Calculated properties

r²SCAN predicts that Hf₃Si₃N₈ [R3] has an average electron effective mass of 0.98 m_0.
PBEsol predicts that a neutral Ge vacancy defect (next to 1 Si and 3 Sn) in SnSiGe₂ [R3m] (28-atom cell) has a mean radial displacement of the defect's first coordination shell (positive outward) of -0.453 Å and a maximum host-atom displacement Δr_max of 0.527 Å.
rev-vdW-DF2 predicts that a substitutional P impurity at the Te site (next to 3 Ge and 3 Sb) in Ge₂SbGaTe₅ [P3m1] (5% P) has an average DOS within approximately ±0.4 eV of the Fermi level of 0.342 states/eV per atom.
HSE06@PBE predicts that the (110) surface of CsKO [F-43m] (7.0 Å film) has an ionization energy of 3.40 eV.
PBE predicts that Ga₄PAs₂Sb [Cm] has a frequency of the lowest Γ-point optical mode (negative values denote imaginary frequencies) of 51.17 cm-1.
PBEsol predicts that a substitutional Cd impurity at the Mn site in monoclinic CuMnO₂ (1 in 9) (remark: not the ground state) has an energy of substitution of 1.24 eV.
PBEsol predicts that NbPS (001) [Immm] (6.0 Å film) has a surface energy of 1.57 J/m².
PBEsol gives Ta₃As₂P [Imm2] a formation enthalpy of -0.74 eV per atom.
LDA predicts that SnGe₂SeTe₂ [P3m1] has a formation enthalpy of -0.15 eV per atom.
HSE06 predicts that GaAl₃PAs₃ (112̄0) [R3m] (10.0 Å film) has a calculated direct band gap of 1.916 eV.
PBE0 gives neutral Ge on the Se site in α-GeSe (32-atom cell) a calculated largest energy gap near the Fermi level of 1.115 eV and a calculated gap between the highest occupied and lowest unoccupied levels of 1.115 eV. Experimentally, undoped GeSe (Pnma) has a band gap of 1.08 eV (powder, optical reflectance).
HSE06@PBE predicts that anatase HfO₂ (001) (10.5 Å film) has an ionization energy of 7.13 eV.
rev-vdW-DF2 predicts that a neutral O vacancy defect (4-fold site) in boehmite (HAlO₂) [Cmc2₁] (32-atom cell, from the pure elements) has a defect formation enthalpy ΔHf of 7.26 eV.
PBEsol gives HfTa2C3 [P-3m1] (remark: without LO-TO splitting) an ω_max(Γ) of 665 cm-1.
PET-MAD-S 1.6 (machine-learned potential) gives the (001) surface of ZrTi4N5 [Immm] (15.3 Å film) a surface energy of 3.01 J/m².
SevenNet-l3i5 (machine-learned potential) gives a neutral As vacancy defect in Ga₂NAs [P3m1] (36-atom cell, from the pure elements) a defect formation enthalpy ΔHf of 0.32 eV.